DFT results

wurtzite CdS (P63mc), on the r2SCAN+rVV10 structure; r²SCAN with spin-orbit coupling, by independent particles and with the shift to HSE06's gap, at long wavelengths; refractive index (RI) 2.28; Δn 0.00724 [lab value: refractive index 2.529 (wurtzite), size of the birefringence 0.03 (single crystal)]
Nb5Ga3 (I4/mcm); LAK; volume per atom 17.5 Å^3/atom [lab value: volume 16.78 Å³/atom (diffraction)]
rock-salt KF, on the r2SCAN structure; PBE0; theoretical band gap Eg 9.04 eV [lab value: band gap 10.7 eV (rocksalt)]
2H-WSe₂; PBE (remark: the highest of several in any direction); νLO(Γ) 299 cm-1
BaV6O11 (P63/mmc); r²SCAN+D4; ΔHf -2.83 eV/atom
Heusler Ni₂HfGa; vdW-DF-cx; ΔHf -0.58 eV/atom
cubic SrF2 (Fm-3m); r²SCAN+rVV10 (remark: without LO-TO splitting); maximum zone-center phonon frequency (no LO-TO splitting) 295 cm-1 [lab value: highest zone-centre phonon 383 cm⁻¹ (fluorite, 300 K)]
InI (Cmcm, orthorhombic); PET-OMat (a learned potential that was trained on PBE), at its own relaxed structure and not DFT's; volume per atom 39.1 Å^3/atom [lab value: volume 37.20 Å³/atom (diffraction)]